- Zn2SeTe [P3m1], -3.6% uniaxial strain along [0001], other dimensions held: PBE+D3(BJ) effective mass of electrons 0.12 m0
- B7N4P3 [R3m], +1.5% biaxial strain in the (0001) plane, other dimensions held: PET-MAD-S 1.6 (machine-learned potential) E_strained − E_unstrained 6.245 meV/atom, average in-plane normal stress (+ tensile, − compressive) 7.750 GPa
- NaBaZrNbO6 [F-43m]: DFT (LDA) mass density 5.519 g/cm³, average nearest-neighbor distance 2.162 Å, a-axis lattice constant 8.093 Å, ⟨d⟩ from the Ba site to its 12 NNs 2.862 Å
- AuAg [P4/mmm]: DFT-PBEsol polycrystalline transverse sound velocity 1.524 km/s, elastic-constant Debye temperature TD 200.5 K
- YGaN2 [P3m1]: PET-MAD-S 1.6 (machine-learned potential) arithmetic mean of the Voigt and Reuss shear moduli 39.98 GPa, E_Hill 108.7 GPa, elastic stiffness coefficient c11 187.5 GPa, elastic stiffness coefficient c12 90.32 GPa, elastic stiffness coefficient c13 106.2 GPa, elastic stiffness coefficient c33 179.2 GPa
- ideal β-cristobalite GeO2, at 1.5 GPa: DFT-PBE a-axis lattice constant 7.960 Å, mass density 2.756 g/cm³, average nearest-neighbor distance 1.723 Å, ⟨d⟩ from the Ge site to its 4 NNs 1.723 Å; vs measured: GeO2 (amorphous) at ambient pressure: density = 3.629 g/cm³
- cervantite (SbO2): DFT-PBEsol volume per atom 13.0 Å³ per atom; vs measured: volume = 12.90 Å³/atom (diffraction)
- SnPb3SSe2Te [Fmmm]: DFT-PBE calculated band-gap energy 0.00 eV
- CaSrRu2O6 [Imm2]: SevenNet-0 (machine-learned potential) arithmetic mean of the Voigt and Reuss shear moduli 38.49 GPa, E_Hill 106.8 GPa, νH 0.387, longitudinal wave speed cL in a polycrystal 6.013 km/s, polycrystalline transverse sound velocity 2.579 km/s, elastic-constant Debye temperature TD 376.7 K
- Li2GeO3 [Cmc21], +1% biaxial strain in the (010) plane: DFT-PBE lowest q = 0 optical phonon frequency ν_opt (minus sign if imaginary) 149.6 cm⁻¹
- LaAlGe [I41md]: DFT-PBEsol bulk elastic modulus 79 GPa
- Cs2K2NCl [Pm], on the lattice of Cs2Rb2NCl: PBE+D3(BJ) electronic DOS in a window of about ±0.4 eV centered on the Fermi energy 0.286 states/eV per atom
- CdSn3O4, 2D form, +2% uniaxial strain in its plane, at right angles to a shortest lattice vector: PW91 (remark: doubtful) electron affinity (EA) 2.71 eV
- Ca2BiBr [P-6m2]: DFT (LDA) volume per atom 30.6 Å³ per atom
- Zr3TiO8 [P-4m2], at 2.5 GPa: DFT (LDA) calculated Eg (direct) 2.303 eV
- TbMn2Ir2B4 [P42]: DFT-PBE ΔHf -0.54 eV atom⁻¹
- HfSiC2 [P63mc]: DFT-PBE lowest q = 0 optical phonon frequency ν_opt (minus sign if imaginary) 18.70 cm⁻¹
- GaAlO3 [Pmn21], -1% biaxial strain in the (001) plane: DFT-PBE effective mass of electrons 0.38 m0
- Ge2C3 [R3m], -3% biaxial strain in the (0001) plane: DFT (LDA) volume per atom 10.2 Å³ per atom
- LaNi2Ge2 [I4/mmm], +0.5% uniaxial strain along [001]: DFT-PBEsol (remark: without LO-TO splitting) highest optical phonon frequency at Γ 244 cm⁻¹
- rutile-type CrO2, -1.6% biaxial strain in the (110) plane: DFT-PBEsol volume per atom 9.1 Å³ per atom; vs measured: unstrained CrO2 (P42/mnm): volume = 9.50 Å³/atom (diffraction)
- Cd3S2Se [P3m1]: B3LYP calculated Eg (direct) 1.808 eV
- PdAuAg6In4 [Cm]: DFT (LDA) electronic DOS in a window of about ±0.4 eV centered on the Fermi energy 0.292 states/eV per atom
- FeCo3Pt2 [P3m1]: DFT-r2SCAN net magnetization 1.48 μ_B/atom
- Ti3MoSi3Ge [Pm], -1.5% biaxial strain in the (001) plane: DFT-PBE electronic DOS in a window of about ±0.2 eV centered on the Fermi energy 0.609 states/eV per atom, E_strained − E_unstrained 5.123 meV/atom, average in-plane normal stress (+ tensile, − compressive) -3.642 GPa
- CoNiCu [P3m1]: MACE-MPA-0 (machine-learned potential) elastic stiffness coefficient c44 67.71 GPa
- Ti4Co7Ge6 [Im-3m], at 1.5 GPa: PET-OMat-S (machine-learned potential) volume per atom 13.1 Å³ per atom
- HfPtSi [Pnma]: DFT-PBEsol arithmetic mean of the Voigt and Reuss shear moduli 111.5 GPa, E_Hill 283.5 GPa
- TiMoN2 [P4/mmm]: DFT-r2SCAN volume per atom 9.8 Å³ per atom
- Cr2AlAs [P21], +1.5% biaxial strain in the (100) plane: DFT-PBEsol distance from Al to its farthest first-shell neighbor 3.080 Å, strain component in the direction normal to (100) -1.012 %
- GaInP2 [P3m1]: DFT (LDA) a-axis lattice constant 3.951 Å, unit-cell parameter c 13.09 Å, mass density 4.628 g/cm³, average nearest-neighbor distance 2.399 Å
- ScCuTe2 [P3m1]: SevenNet-l3i5 (machine-learned potential) volume per atom 26.3 Å³ per atom